r2SCAN meta-GGA gives MgZn5S3Se3 (P3m1) ((0001) in-plane biaxial strain of +2.4%) a lattice parameter along the a axis of 4.031 angstrom, a length of lattice vector c of 19.10 angstrom, a crystallographic density Dx of 4.227 g/cm3, an avg. NN distance rNN of 2.396 angstrom, a shortest Mg nearest-neighbour distance of 2.448 angstrom and a longest Mg–X distance (X = first-shell neighbor) of 2.590 angstrom.
r2SCAN+D3(BJ)-ATM predicts that palmierite-type strontium orthovanadate has an average volume per atom of 13.9 Å3/atom. Experiment gives Sr3V2O8 (R-3m) a volume of 14.10 Å³/atom (diffraction).
r2SCAN meta-GGA predicts that IrRh2Ga3 (P4/mmm) has an average volume per atom of 13.6 Å3/atom.
DFT (PBEsol) predicts that ScRhZn4 (F-43m) (-1.2% [001] uniaxial strain) has an average volume per atom of 14.0 Å3/atom.
r2SCAN meta-GGA predicts that In3BP4 (Pmm2) (remark: doubtful) has an orientation-averaged phonon thermal conductivity at 300 K of 10.53 W/m·K and a directionally averaged lattice thermal conductivity at 300 K without isotope scattering of 10.55 W/m·K.
HSE06+D3(BJ) gives Bi4S3SeTe2 (R3m) a theoretical minimum direct band gap of 0.610 eV.
Stillinger-Weber (force field) gives Zn5S2Se2Te (I-4m2) an average volume per atom of 22.9 Å3/atom.
SevenNet-0 (machine-learned potential) predicts that NaTlSeTe (I2_12_12_1) (remark: doubtful: it relaxed to a cell whose proportions differ from the given one's by over 8%) has an average volume per atom of 37.9 Å3/atom.